Simulation summary

| formula | symmetry | system | experiment | theory | remark | volume per atom [Å3/atom] |
|---|---|---|---|---|---|---|
| Be4ZnS5 | I-4m2, no. 119 | - | - | DFT-PBEsol | - | 15.1 |
| KBe2BO3F2 | R32, no. 155 | started as R32 | volume = 11.78 Å³/atom (diffraction) | DFT-r2SCAN | - | 11.6 |
| MoGe2 | P6222, no. 180 | -0.75% biaxial strain in the (0001) plane | unstrained MoGe2 (Pnma): volume = 15.65 Å³/atom (diffraction) | DFT-HSE06 | - | 14.7 |
| HfTa2C | Cmmm, no. 65 | - | - | DFT-r2SCAN | - | 16.0 |
| Mg3PdGa2Al3 | P-62m, no. 189 | - | - | DFT-PBEsol | - | 17.7 |
| zinc-blende BeS | F-43m, no. 216 | -1% biaxial strain in the (001) plane | - | DFT-PBEsol | - | 14.0 |
| Mg2Ga2S5 | P-3m1, no. 164 | -1% biaxial strain in the (0001) plane | - | BEEF-vdW | - | 20.8 |
| Ga2AlB2N5 | R3m, no. 160 | at 6 GPa | - | LAK | - | 9.0 |
| Ta6CuC3S6 | C2/m, no. 12 | - | - | MACE-MPA-0 (machine-learned potential) | - | 15.4 |
| In2AlP2As | Cm, no. 8 | - | - | DFT-HSE06 | - | 24.5 |
| La6LuSe8 | Fm-3m, no. 225 | - | - | MS-PBEl | - | 29.7 |
| WFeIr6 | P4/mmm, no. 123 | - | - | DFT-r2SCAN | - | 14.2 |
| TaNb2Si3Ge3 | C2 | - | - | DFT-r2SCAN | - | 15.3 |
| CrBiO3 | Pm-3m, no. 221 | - | CrBiO3 (C2/c): volume = 11.77 Å³/atom (50 K, diffraction) | SevenNet-0 (machine-learned potential) | not the ground state | 12.1 |
| Ba3ScO | Pm-3m, no. 221 | - | - | DFT (LDA) | - | 31.8 |
| SrCa3Hf4Sb8 | R-3m | at 4 GPa | - | DFT-PBEsol | - | 25.8 |
| OsNiF6 | R-3 | - | - | DFT-PBEsol | - | 12.4 |
| PdNi2Sn | P4/mmm, no. 123 | - | - | DFT-PBEsol | - | 13.6 |
| ScTlF6 | R-3 | - | - | DFT-PBEsol | - | 15.8 |
| Ni5Cu7 | Cmmm, no. 65 | - | - | HSE12s | doubtful | 12.3 |
| LiO4Cl | P42/nmc | - | LiO4Cl (Pnma): volume = 11.91 Å³/atom (173 K, diffraction) | DFT-PBEsol | doubtful | 14.4 |
| FeSeO | P21/c, no. 14 | at 10 GPa | - | DFT-r2SCAN | - | 11.3 |
| CaB2Se4 | I4/m | - | - | DFT-r2SCAN | - | 22.0 |
| C8H16N2O8S2 | P-1, no. 2 | - | volume = 9.32 Å³/atom (295 K, diffraction) | HSE06+D3 | - | 9.1 |
| Al2Se3 | Pna21 | +1.6% uniaxial strain along [100] | unstrained Al2Se3 (Cc): volume = 24.63 Å³/atom (diffraction) | DFT-r2SCAN | - | 22.2 |
| La2Pt2Pd2P3 | I-4m2, no. 119 | - | - | HSE12s | - | 18.7 |
| InBiSe2 | R3m, no. 160 | +0.5% uniaxial strain along [1-100] | - | rVV10 | - | 30.7 |
| Ti4ZnSiC2 | P-6m2, no. 187 | - | - | PET-OMat-S (machine-learned potential) | - | 13.4 |
| NbCo4Al | F-43m, no. 216 | - | - | PET-OMat-S (machine-learned potential) | - | 12.2 |
| Zr3MoRu2Si3 | Amm2 | -0.5% uniaxial strain along [001] | - | PET-MAD-S 1.6 (machine-learned potential) | - | 16.1 |
| AlBSb2 | R3m, no. 160 | - | - | DFT-r2SCAN | - | 23.7 |
| RhPd | I41/amd, no. 141 | +1% uniaxial strain along [001] | - | DFT-PBEsol | - | 14.0 |